* ordered MgSe0.5Te0.5 (R-3m, #166): GLLB-SC mean electron effective mass 0.29 electron masses
* YLa3O4F4 (I4mm, #107): SCAN+rVV10 hole mass (harmonic mean over directions) 2.513 m_e, energy of mixing from YOF and LaOF in the P4/nmm structure 16.23 meV/atom
* Mo2W4TiTa (P-4m2, #115): PET-MAD-S 1.6 (machine-learned potential) shear modulus (Hill average) 91.60 GPa, Young's modulus (Hill average) 238.8 GPa, elastic constant C11 324.8 GPa, elastic constant C12 140.4 GPa, elastic constant C13 142.3 GPa, elastic constant C33 323.7 GPa
* SnPb2CGe2 (I-4m2): r2SCAN formation energy 0.66 eV per atom
* AlSb (P6_3/mmc, #194), (0001) biaxial strain, ε = +2%: PBEsol volume 23.4 Å³ per atom [measured: unstrained AlSb (F-43m): volume 28.86 Å³/atom (diffraction)]
* MgBaAsBr (P4/nmm, #129), (110) biaxial strain, ε = -1%: PBEsol volume 27.9 Å³ per atom
* ZnCu6Si (P-6m2): WC calculated band gap 0.00 eV
* Y2AuPd (Fm-3m): MS2 volume 22.0 Å³ per atom
* Al4IrCoTi4 (P-1, #2): SevenNet-l3i5 (machine-learned potential) volume 14.9 Å³ per atom
* Ti4Sc2C3 (C2/m, #12), at the lattice parameters of Zr4Sc2C3: HSE06 lowest optical phonon at the zone centre (negative if imaginary) 148.4 cm⁻¹
* V3TaCN (Cm, #8): HSE06 (remark: doubtful: the cells may differ in a second way, such as a distortion that only some of them made, so their differences needn't come from the stated change) density of states within about 0.2 eV of the Fermi level 0.449 states/eV per atom
* Co5Ti (Amm2): GAM (remark: doubtful) calculated band gap 0.00 eV
* NbAlSr2O6 (I4/m, #87): r2SCAN (remark: doubtful) calculated band gap 3.50 eV
* Pd2Mo3V3 (R32, #155): r2SCAN-L density of states within about 0.2 eV of the Fermi level 1.374 states/eV per atom
* full-Heusler AlFeCo2, (001) biaxial strain, ε = -2%: r2SCAN density of states within about 0.2 eV of the Fermi level 0.259 states/eV per atom, mean Fermi velocity 6.342 10⁵ m/s, spin polarisation near the Fermi level 43.68 %, largest spin moment on one atom 2.931 μB, energy relative to the unstrained cell 8.475 meV/atom, mean in-plane stress, positive in tension -6.115 GPa [measured: CoFe0.5Al0.5 (Pm-3m): ordered moment 2.68 μB (film, 10 nm, for Fe, 300 K, XMCD sum rules)]
* LuNa3Br6 (R3, #146): HSE06+BSE (remark: doubtful) binding energy of the lowest direct exciton 1.637 eV, energy of the lowest bright exciton 4.175 eV, refractive index at 589 nm with excitons 1.935